Simulation summary

At the DFT-r2SCAN level, TaK$_2$FrO$_4$ (I$\bar{4}$2m, tetragonal) (remark: without LO-TO splitting) shows an ω$_{max}$(Γ) of 832 cm-1. At the SevenNet-l3i5 (machine-learned potential) level, IrRuSrS$_6$ (P312, trigonal) (remark: without LO-TO splitting) shows an ω$_{max}$(Γ) of 359 cm-1. At the DFT-r2SCAN level, AlCoMn$_2$ (F$\bar{4}$3m, cubic) (+1.5% [110]/[001] shear strain) (remark: without LO-TO splitting) shows an ω$_{max}$(Γ) of 345 cm-1. At the DFT-PBEsol level, SnK$_2$Cl$_2$I$_4$ (C2/m, monoclinic) (remark: without LO-TO splitting) shows an ω$_{max}$(Γ) of 262 cm-1. At the PET-OMat-S (machine-learned potential) level, GaTiLaGe$_2$ (I$\bar{4}$m2, tetragonal) (remark: without LO-TO splitting) shows an ω$_{max}$(Γ) of 243 cm-1. According to DFT-HSE06, RuNb$_3$ (Fm$\bar{3}$m, cubic) (15 GPa) (remark: without LO-TO splitting) has an ω$_{max}$(Γ) of 257 cm-1. At the DFT (LDA) level, Rb2NaP (P63/mmc) (+1.5% biaxial strain in the (0001) plane) (remark: without LO-TO splitting) shows an ω$_{max}$(Γ) of 178 cm-1. At the HSE06+D3(BJ) level, AsSeI (P21/m) (remark: without LO-TO splitting) shows an ω$_{max}$(Γ) of 262 cm-1. According to DFT-PBEsol, Hf$_4$ScN$_4$ (I4/m, tetragonal) (remark: without LO-TO splitting) has an ω$_{max}$(Γ) of 563 cm-1. According to BEEF-vdW, CuPt (Pm$\bar{3}$m, cubic) (remark: without LO-TO splitting) has an ω$_{max}$(Γ) of 198 cm-1. At the PET-MAD-S 1.6 (machine-learned potential) level, W$_4$Mo$_5$ (P$\bar{3}$m1, trigonal) (remark: without LO-TO splitting) shows an ω$_{max}$(Γ) of 208 cm-1. According to DFT-HSE06, TaZrScO$_6$ (P4$_2$nm, tetragonal) (remark: without LO-TO splitting) has an ω$_{max}$(Γ) of 841 cm-1. According to SG4, Rh$_3$Nb$_2$Ta (P4/mmm, tetragonal) (remark: without LO-TO splitting) has an ω$_{max}$(Γ) of 223 cm-1. At the DFT-PBEsol level, TaS (P-6m2) (remark: without LO-TO splitting) shows an ω$_{max}$(Γ) of 354 cm-1. According to optPBE-vdW, SnLa$_2$MgO$_6$ (R$\bar{3}$, rhombohedral) (ε_[0001] = +0.8%, uniaxial) (remark: without LO-TO splitting) has an ω$_{max}$(Γ) of 639 cm-1. Experimentally, unstrained SnLa2MgO6 (P21/c) has a highest zone-centre phonon of 668.6 cm⁻¹ (powder, Raman). At the DFT-PBEsol level, VAu$_3$Se$_4$ (P$\bar{4}$3m, cubic) (+0.75% equibiaxial strain in (110)) (remark: without LO-TO splitting) shows an ω$_{max}$(Γ) of 284 cm-1.